Simulation summary

Si (space group Ia-3)
functional: HSEsol
calculated Eg: 0.00 eV
experimental value: band gap = 0.03 eV (far-infrared transmission)

HfSiP2 (space group Pm)
functional: HSE
calculated Eg: 0.00 eV

Al4Hf2La (space group I4/mmm)
functional: HISS+SOC
calculated Eg: 0.00 eV

Mg2V2O7 (magnesium pyrovanadate) (space group C2/m)
functional: HSE
calculated Eg: 3.99 eV

CoNb (space group P2/m)
functional: HSE
calculated Eg: 0.00 eV

SnCdNa2Se4 (space group I-4)
functional: HSE
calculated Eg: 2.31 eV

Sr2GeSe4 (space group P21/m)
functional: r²SCAN
calculated Eg: 1.82 eV
experimental value: Sr2GeSe4 (Ama2): band gap = 2.0 eV (optical)

SnTiSe4 (space group P2221)
functional: AM05
calculated Eg: 1.01 eV

CsHO (space group Cmc21), biaxial ε∥ = -1.5%, (001) plane
functional: r²SCAN
calculated Eg: 4.54 eV

RhRbTe2 (space group P-3m1)
functional: HSE
calculated Eg: 0.99 eV

Mo2ZrC (space group Cmmm), using the ZrTa2C cell parameters
functional: GGA-PBEsol
calculated Eg: 0.00 eV

KCaBr3 (potassium calcium bromide) (space group Cmcm), biaxial ε∥ = -1.5%, (001) plane
functional: PBEsol+D3(BJ)
calculated Eg: 4.33 eV

HfNbCu (space group P4/nmm), on the lattice of HfMoCu
functional: HSE12
calculated Eg: 0.00 eV

Ca4P2IBr (space group P2/m)
functional: GGA-PBEsol
calculated Eg: 1.45 eV

Ga2PSb (space group R3m), -2.4% biaxial strain in the (0001) plane
functional: GGA-PBEsol
calculated Eg: 0.00 eV

TiHfCSi (space group Pmn21)
functional: HSE12s
calculated Eg: 0.00 eV

Sn5S2Se3 (space group I4/mmm), using the Pb5S2Se3 cell parameters
functional: r²SCAN50
remark: doubtful: the cells may differ in a second way, such as a distortion that only some of them made, so their differences needn't come from the stated change
calculated Eg: 1.49 eV

SnHg5Se5Te (space group P3m1)
functional: TPSS
calculated Eg: 0.00 eV

TaLaAsO (space group P4/nmm)
functional: r²SCAN
calculated Eg: 0.00 eV

PdPtTa2 (space group Cmmm)
functional: HSE
calculated Eg: 0.00 eV

LuSbCl6 (space group C2)
functional: HSEsol
calculated Eg: 4.41 eV

Hg4SiGe3Te4 (space group P3m1), biaxial ε∥ = -1.5%, (0001) plane
functional: r²SCAN+SOC
calculated Eg: 0.00 eV

MgCu2Se2 (space group P-3m1)
functional: HSE
calculated Eg: 1.51 eV

BeTe (space group P42/mnm)
functional: PBEsol+D3(BJ)
calculated Eg: 1.92 eV
experimental value: BeTe (zinc blende, F-43m): band gap = 2.8 eV (300 K, indirect, optical reflection)